Computed values

Crystal & Space group & Case & Method & Remark & Result & expt. \\
\hline
CuIn$_2$PS$_2$ & I$\bar{4}$m2, #119 & - & PET-MAD-S 1.6 (machine-learned potential) & - & C$_{44}$ 37.14 GPa; ν (Hill average) 0.326; speed of sound (longitudinal, polycrystalline) 4.682 km/s; shear sound speed (polycrystalline) 2.382 km/s; Debye characteristic temperature from elastic data 280.9 K & - \\
ordered AlP$_{0.75}$As$_{0.25}$ & I$\bar{4}$2m, #121 & - & PBEsol & - & shear sound speed (polycrystalline) 4.026 km/s; Debye characteristic temperature from elastic data 483.4 K & - \\
InGa5Al2N8 & I-4m2 & +1% biaxial strain in the (001) plane & PBE0@PBE & - & calculated band gap 3.50 eV & - \\
Sn2SSe & Amm2 & - & PBE & doubtful: it includes the strain energy of another functional's geometry & heat of formation -0.42 eV per atom & - \\
Au2PdIn & P4/mmm & -3% biaxial strain in the (001) plane, other dimensions held & PW91 & - & near-Fermi-level density of states (DOS, window half-width ≈ 0.2 eV) 0.400 states/eV per atom; average Fermi velocity 7.410 10⁵ m/s & - \\
NiFe & R$\bar{3}$m, #166 & +1% biaxial strain in the (0001) plane & r2SCAN & - & net spin moment 1.75 μB/atom & unstrained Fe0.5Ni0.5 (alloy, Fm-3m): saturation moment per atom = 1.56 μB (single crystal, 300 K, disordered, volume magnetization) \\
TaN & P63/mmc & on the lattice of MoN & r2SCAN & - & mean nearest-neighbour (NN) spacing 2.174 angstrom; average nearest-neighbor distance at the 6-coordinate Ta site 2.174 angstrom & - \\
boron nitride & P$\bar{6}$m2, #187 & - & rev-vdW-DF2 & - & lowest q = 0 optical phonon frequency ν$_{opt}$ (minus sign if imaginary) 50.91 1/cm & - \\
CdZn$_3$SSe$_3$ & R3m, #160 & -2% uniaxial strain along [1-100] & revTPSS & - & harmonic mean of the directional hole effective masses 0.288 mₑ & - \\
cubic perovskite caesium cadmium fluoride & - & - & PBEsol & - & V/N 17.7 Å³/atom & - \\
awaruite (Ni$_3$Fe) & - & - & PBEsol & - & near-Fermi-level density of states (DOS, window half-width ≈ 0.2 eV) 0.757 states/eV per atom; average Fermi velocity 2.875 10⁵ m/s; spin polarization near E$_F$ -58.88 %; Voigt–Reuss–Hill shear modulus 107.2 GPa; modulus of elasticity (Hill average) 277.2 GPa; C$_{11}$ 313.9 GPa & C11 = 246 GPa (298 K) \\
half-Heusler TiPtGe & F-43m & - & PBE & - & V/N 18.0 Å³/atom & - \\
RbCo$_2$Ta$_3$O$_{10}$ & P4/mmm, #123 & - & PBE+U & - & heat of formation -2.50 eV per atom & - \\
HfTiO4 & I-4m2 & +2.4% biaxial strain in the (001) plane, other dimensions held & PBEsol & - & mean nearest-neighbour (NN) spacing 2.005 angstrom; shortest Hf–neighbor distance in the first coordination shell 2.055 angstrom; maximum first-shell Hf–neighbour separation r$_{max}$ 2.129 angstrom & - \\
Zr3HfO8 & P-4m2 & +3% biaxial strain in the (110) plane & PBEsol & - & V/N 11.5 Å³/atom & - \\
germanium & - & - & r2SCAN & without LO-TO splitting & top zone-centre optical mode 295 1/cm & highest zone-centre phonon = 300 cm⁻¹ (at room temperature, by Raman spectroscopy, on intrinsic Ge) \\